V₄CrMn₃ (P4/mmm, No. 123) by BEEF-vdW (remark: doubtful: it includes the strain energy of another functional's geometry) => E_form -0.2 eV atom⁻¹
YbRuSe₃ (Pnma, No. 62) by DFT-PBEsol => E_form -0.9 eV atom⁻¹
Rb₂Sb₂OSe₃ (P1, No. 1) by MACE-MPA-0 (machine-learned potential) => E_form -0.9 eV atom⁻¹
Li₂CsICl₂ (I4̄2m, No. 121) by DFT-PBEsol => E_form -1.8 eV atom⁻¹
MoCr2C (Cmcm) by rSCAN (remark: doubtful: it includes the strain energy of another functional's geometry) => E_form 0.0 eV atom⁻¹
CZGeS (Ama2, No. 40) by DFT (r2SCAN) => E_form -0.6 eV atom⁻¹
Ag₃AuSe₂ (R32, No. 155) by hybrid DFT (HSE06) (remark: doubtful: it includes the strain energy of another functional's geometry) => E_form -0.2 eV atom⁻¹; vs experiment: Ag3AuSe2 (I4132): formation enthalpy -77 kJ/mol (at 298 K, by galvanic cell measurements)
HfTa₃Nb₄ (I4/mmm, No. 139) by PET-OMat-S (machine-learned potential) => E_form 0.0 eV atom⁻¹
strontium boride (Pm3̄m, No. 221) by DFT (LDA) => E_form -0.5 eV atom⁻¹; vs experiment: formation enthalpy -50.4 kcal/mol, or -0.312 eV/atom (298 K)
Tl₃VF₇ (Cm, No. 8) by PBE+U => E_form -2.6 eV atom⁻¹
ordered Hf₀.₅Ti₀.₅O₂ (Pmmn, No. 59) by DFT (r2SCAN) => E_form -3.5 eV atom⁻¹; vs experiment: HfTiO4 (orthorhombic alpha-PbO2 type, disordered, Pbcn): formation enthalpy -2034 kJ/mol (powder, 298 K, oxide-melt solution calorimetry with tabulated oxide enthalpies)
Al₇P₂Bi₃Sb₂ (Cm, No. 8) by DFT-PBEsol => E_form -0.1 eV atom⁻¹
Fe8Co4GaGe3 (P-43m) by hybrid DFT (HSE06) => E_form -0.1 eV atom⁻¹
Pb₄Si₃ (R3m, No. 160) by AM05 (remark: doubtful: it includes the strain energy of another functional's geometry) => E_form 0.4 eV atom⁻¹
ordered Ge₀.₅Sn₀.₅STe (P3̄m1, No. 164) by rev-vdW-DF2 => E_form -0.2 eV atom⁻¹
BeZnHgSe₃ (Cm, No. 8) by MACE-MPA-0 (machine-learned potential) => E_form -0.5 eV atom⁻¹
Ti₂BiSb₃ (Fmm2, No. 42) by MS1 (remark: doubtful: it includes the strain energy of another functional's geometry) => E_form -0.4 eV atom⁻¹
ordered PbSnS₁.₅Te₀.₅ (Pmm2, No. 25) by DFT (r2SCAN) => E_form -0.5 eV atom⁻¹
BaP₃ (P2₁/c, No. 14) by DFT-PBEsol => E_form -0.7 eV atom⁻¹
Zr2AuIn3 (R-3m) by MS2 => E_form -0.3 eV atom⁻¹
NiPt₂Cu₅ (Pmmm, No. 47) by DFT (LDA) (remark: doubtful: it includes the strain energy of another functional's geometry) => E_form 0.0 eV atom⁻¹
In₂Ga₂B₄AsP₇ (P1, No. 1), P1 ordered phase, 32% dissimilar pairs by PET-OMat-S (machine-learned potential) (remark: doubtful: a label or description may not fit the structure that was computed) => E_form -0.1 eV atom⁻¹
Cs₂FeH₄ (I4/mmm, No. 139) by SevenNet-0 (machine-learned potential) => E_form 0.0 eV atom⁻¹
Y₂ZnPtO₆ (C2/m, No. 12) by MACE-MPA-0 (machine-learned potential) => E_form -2.3 eV atom⁻¹
Rb2CdSnTe4 (I-42m) by DFT-PBEsol => E_form -0.6 eV atom⁻¹
copper(II) niobate (C2/m, No. 12) by DFT-PBEsol (remark: not the ground state) => E_form -2.2 eV atom⁻¹
Zn₃S₂Se (P4̄m2, No. 115) by WC (remark: doubtful: it includes the strain energy of another functional's geometry) => E_form -0.8 eV atom⁻¹
Pt₃Ag₂Cu₂ (C2/m, No. 12) by DFT-PBEsol => E_form 0.0 eV atom⁻¹
NaLaHf2O6 (P4/mmm) by MACE-MPA-0 (machine-learned potential) => E_form -3.4 eV atom⁻¹
LaZn₃O₄ (Pm3̄n, No. 223) by MS1 (remark: doubtful: it includes the strain energy of another functional's geometry) => E_form -1.7 eV atom⁻¹
La₃Au₂Pb₄ (C2/m, No. 12) by r2SCAN+SOC => E_form -0.7 eV atom⁻¹
sodium monoxide (P4₂/mnm, No. 136) by TM (remark: doubtful: it includes the strain energy of another functional's geometry) => E_form -1.2 eV atom⁻¹; vs experiment: Na2O (anti-fluorite, Fm-3m): formation enthalpy -99.4 kcal/mol (298 K)